hybrid DFT (HSE06) predicts that a (100)-oriented KNa2CrO4 surface [I-42m] (film thickness 11.5 Å) has a highest spin magnetic moment among all atomic sites of 0.840 μ_B.

LDA+U predicts that HFeO2 [P1] has a highest spin magnetic moment among all atomic sites of 4.288 μ_B. Measurements on HFeO2 (Pnma) find an ordered moment of 3.64 μB (for Fe, 64.8 K, neutron powder diffraction).

HISS gives a (001)-oriented BaAgCrTe3 surface [P2_1/m] (film thickness 9.5 Å) a highest spin magnetic moment among all atomic sites of 3.716 μ_B.

DFT (r2SCAN) gives BaSr2CrF8 [P-1] a highest spin magnetic moment among all atomic sites of 3.264 μ_B.

rVV10 predicts that a thin (0001)-oriented layer of Ba2NiF6 (thickness ≈ 9 Å, indices referred to the ordered cell, Ca substituted for the outermost Ba) has a highest spin magnetic moment among all atomic sites of 1.650 μ_B.

hybrid DFT (HSE06) gives a (001)-oriented AgFeO2 surface [C2/c] (film thickness 9.9 Å) (remark: doubtful: the run may have ended in a false, metastable or unconverged electronic or spin state) a highest spin magnetic moment among all atomic sites of 2.562 μ_B.

vdW-DF-cx predicts that rhombohedral BiFeO3 [R3c] has a highest spin magnetic moment among all atomic sites of 3.594 μ_B. Experiment gives it an ordered moment of 3.7 μB (perovskite, for Fe, neutron diffraction).

PBEsol+SOC gives RbMoPO5Cl [P4/nmm] a highest spin magnetic moment among all atomic sites of 0.829 μ_B and a maximum absolute local orbital moment of 0.043 μ_B. When it is measured, the ordered moment is 0.53 μB (for Mo, at 1.5 K, by neutron diffraction, on a powder).

DFT-PBEsol predicts that a (010)-oriented double perovskite Ca2ScOsO6 surface (film thickness 11.2 Å) (remark: not the ground state) has a highest spin magnetic moment among all atomic sites of 1.458 μ_B.

DFT (LDA) predicts that MnSe [Amm2] has a highest spin magnetic moment among all atomic sites of 4.395 μ_B.

hybrid DFT (HSE06) gives CoCrO4 [Cmcm] a highest spin magnetic moment among all atomic sites of 1.058 μ_B.

DFT (r2SCAN) gives oxygen-site phosphorus (P(O)) (site 2 of 4) in MgZrTa2O8 [P2] (on 1 of 16 sublattice sites) (remark: doubtful: differences from other cells or methods may come from unequal k-meshes, smearings or other settings) a highest spin magnetic moment among all atomic sites of 0.416 μ_B.

DFT (r2SCAN) gives a neutral Th-on-K antisite (4-fold site) in K4ThO4 [C2/m] (27-atom cell) a highest spin magnetic moment among all atomic sites of 0.020 μ_B.

hybrid DFT (HSE06) predicts that the (001) surface of FeBi2F8 [C2/m] (8.8 Å film) has a highest spin magnetic moment among all atomic sites of 3.605 μ_B.

PBEsol+U gives Sc2V2O7 [C2/m] a highest spin magnetic moment among all atomic sites of 1.079 μ_B.

hybrid DFT (HSE06) gives LaCrCl2F4 [I4/mmm] a highest spin magnetic moment among all atomic sites of 2.580 μ_B.

DFT (r2SCAN) predicts that fluorine-site oxygen (O(F)) (site 3 of 3) in BaSn2F5I [Pmma] (on 1 of 20 sublattice sites) has a highest spin magnetic moment among all atomic sites of 0.118 μ_B.

optB88-vdW predicts that a sheet of AgP2VS6 [P2/c] (1 layer) (remark: not the ground state) has a highest spin magnetic moment among all atomic sites of 1.837 μ_B.

MGGAC gives Ru substituting for Ta in Ta2O5 [Cmmm] (1 in 8) (remark: doubtful: differences from other cells or methods may come from unequal k-meshes, smearings or other settings) a highest spin magnetic moment among all atomic sites of 2.026 μ_B.

DFT (r2SCAN) gives ReOCl4 [I4] a highest spin magnetic moment among all atomic sites of 0.384 μ_B.

TPSS gives MgMnC2O6 [R-3] a highest spin magnetic moment among all atomic sites of 4.503 μ_B.

r²SCAN+rVV10 gives Li2CoGeS4 [Pc] a highest spin magnetic moment among all atomic sites of 2.405 μ_B.

hybrid DFT (HSE06) predicts that CsCr5Se8 [C2/m] has a highest spin magnetic moment among all atomic sites of 3.230 μ_B.

DFT (r2SCAN) predicts that BaRhBiO6 [P312] has a highest spin magnetic moment among all atomic sites of 0.981 μ_B.